Computed values

Formula & Symmetry & Case & Functional & Volume per atom [Å^3/atom] & experimental value \\
\hline
willemite-II silicon nitride & - & - & PET-MAD-S 1.6 (machine-learned potential) & 9.6 & Si3N4 (P63/m): volume 10.39 Å³/atom (150 K, diffraction) \\
cubic lanthanum gallate & - & - & GGA-PBEsol & 11.6 & LaGaO3 (Pnma): volume 11.74 Å³/atom (diffraction) \\
NiFe & Pm-3m & - & LAK & 12.1 & NiFe (P4/mmm): volume 11.49 Å³/atom (diffraction) \\
GdFeO3-type lanthanum vanadite & - & -1% equibiaxial strain in (001) & GGA-PBE & 12.1 & unstrained LaVO3 (Pnma): volume 12.11 Å³/atom (diffraction) \\
CoRuAl$_{2}$ & Fm$\bar{3}$m & - & MACE-MPA-0 (machine-learned potential) & 12.6 & - \\
NiCuSn3 & P3m1 & - & PET-OMat-S (machine-learned potential) & 20.6 & - \\
Ge2SiC & P3m1 & at 12 GPa & GFN1-xTB (tight binding) & 16.9 & - \\
CsKNb$_{2}$O$_{6}$ & P4/mmm & - & r²SCAN & 13.4 & - \\
ZrHfGe$_{2}$Si$_{2}$ & C2 & - & GGA-PBE & 17.3 & - \\
Li$_{4}$ZnCd$_{3}$As$_{4}$ & P$\bar{4}$3m & 4 GPa & PBE+D3 & 18.4 & - \\
YGa$_{2}$AlN$_{4}$ & Pm & - & GGA-PBE & 13.0 & - \\
RuNiAl$_{2}$ & P4/mmm & +0.8% axial strain in the [001] direction & PET-OMat-S (machine-learned potential) & 12.9 & - \\